{"compound": "hexagonal diamond Si", "observed": "band gap 1.2 eV (4-layer polytype, optical transmission)", "method": "PBEsol+SOC", "computed band gap [eV]": 0.3}
{"compound": "SiGe", "space_group": "P-3m1", "system": "+2.4% uniaxial strain along [0001]", "method": "MACE-MPA-0 (machine-learned potential)", "volume [Å³/atom]": 22}